Computed values

When Sr6ZrO8 (Fm-3m) is calculated with SCAN+rVV10 (remark: doubtful), the orientationally averaged effective hole mass (harmonic average) is 1.338 m_e.

We ran HSE06 on LaAuF6 (Fm-3m) (remark: doubtful: the result may have an error that comes from the set-up or the analysis) and found that its lowest ω_opt(Γ) (< 0 if imaginary) is -2246 cm⁻¹.

We ran r2SCAN on Mg2ZnO3 (Cc) (-2.4% biaxial strain in the (001) plane) and found that its lowest ω_opt(Γ) (< 0 if imaginary) is 110.0 cm⁻¹, its ε∞ (isotropic average) is 3.204 and its mean long-wavelength refractive index is 1.790.

We ran PET-OMat-S (machine-learned potential) on TlCoF6 (R-3) and found that its G_Hill is 22.09 GPa, its isotropic Young's modulus in the Voigt–Reuss–Hill (VRH) scheme is 50.61 GPa, its C11 is 44.73 GPa, its C12 is -2.41 GPa, its C13 is 21.41 GPa and its C33 is 67.40 GPa.

We ran PBEsol on In₂Te (R-3m, no. 166) (remark: without LO-TO splitting) and found that its highest optical phonon frequency at Γ is 124 cm⁻¹.

When CaBa₂O₃ (Immm, no. 71) is calculated with PBEsol+D3(BJ), the calculated minimum direct energy gap is 1.865 eV.

When InIrTaLi (F-43m, no. 216) is calculated with PBEsol, the C44 is 113.0 GPa, the ν_VRH is 0.301, the longitudinal wave velocity of the polycrystalline aggregate is 4.676 km s⁻¹, the transverse elastic wave velocity in the polycrystal is 2.495 km s⁻¹ and the Debye temperature derived from elastic moduli is 332.7 K.

We ran PET-MAD-S 1.6 (machine-learned potential) on AgCu₄Sr (F-43m, no. 216) and found that its bulk modulus B0 is 73 GPa.

When TlTeS (P1) (+2.25% biaxial strain in the (001) plane) is calculated with PBEsol, the lowest ω_opt(Γ) (< 0 if imaginary) is 36.02 cm⁻¹.

In the lab, Si0.5Ge0.5 (alloy, amorphous) shows an optical gap of 1.45 eV (film, hydrogenated a-Si,Ge:H, about 50 at.% Ge, glow discharge, Tauc plot). When SiGe (P2₁, no. 4) is calculated with GFN1-xTB (tight binding), the calculated VBM–CBM gap is 0.76 eV.

When B₂Al₃P₃Sb₂ (R3m, no. 160) is calculated with r2SCAN, the average volume per atom is 19.9 Å³ per atom.

When GaAl₃In₂As₄P₂ (Cm, no. 8) (P = 1 GPa) is calculated with r2SCAN (remark: without LO-TO splitting), the highest optical phonon frequency at Γ is 391 cm⁻¹.

When NbPtCu4 (F-43m) (+1.6% biaxial strain in the (110) plane) is calculated with LDA, the average volume per atom is 12.7 Å³ per atom.

When FeNi5 (P-62m) is calculated with r2SCAN, the average volume per atom is 10.7 Å³ per atom.

We ran r2SCAN on MgCaGe (F-43m, no. 216) and found that its enthalpy of formation is -0.58 eV atom⁻¹.

When KBrCl2 (R-3m) is calculated with r2SCAN, the C13 is 7.89 GPa, the C33 is 33.45 GPa, the C44 is 7.18 GPa, the ν_VRH is 0.380, the longitudinal wave velocity of the polycrystalline aggregate is 2.688 km s⁻¹ and the transverse elastic wave velocity in the polycrystal is 1.182 km s⁻¹.

When Cd2Zn (C2/m) is calculated with WC, the average DOS within approximately ±0.2 eV of the Fermi level is 0.303 states/eV per atom.

Measurements on unstrained NiFe (P4/mmm) find a volume of 11.49 Å³/atom (diffraction). We ran LDA on L10 NiFe (P4/mmm) (-1.5% uniaxial strain along [100]) and found that its average volume per atom is 10.2 Å³ per atom.

When MnIrCoGe (F-43m) (at 9 GPa) is calculated with r2SCAN, the lowest ω_opt(Γ) (< 0 if imaginary) is 196.8 cm⁻¹.

When δ-SnAu ([1-100] axis strained uniaxially by +1%) is calculated with SevenNet-l3i5 (machine-learned potential), the ΔE vs. the undeformed cell is 0.289 meV/atom and the σ (uniaxial, tension positive) is 0.391 GPa.

When CrMoV₂ (F-43m, no. 216) (ε_biax = +1.5% in the (001) plane) is calculated with r2SCAN, the average volume per atom is 13.5 Å³ per atom.

When Rb2AgNbO4 (I-4) is calculated with r2SCAN+D3(BJ)-ATM, the average volume per atom is 19.2 Å³ per atom.

Experiment gives AlN (P63mc) at ambient pressure a volume of 10.43 Å³/atom (diffraction). When AlN (aluminium nitride) (F-43m, no. 216) (P = 4 GPa) is calculated with r2SCAN, the average volume per atom is 10.2 Å³ per atom.

We ran HSE06 on Mg2Sc6O (Fm-3m) and found that its average DOS within approximately ±0.2 eV of the Fermi level is 0.701 states/eV per atom, its G_Hill is 46.04 GPa, its isotropic Young's modulus in the Voigt–Reuss–Hill (VRH) scheme is 111.7 GPa, its C11 is 103.0 GPa, its C12 is 46.04 GPa and its C44 is 63.56 GPa.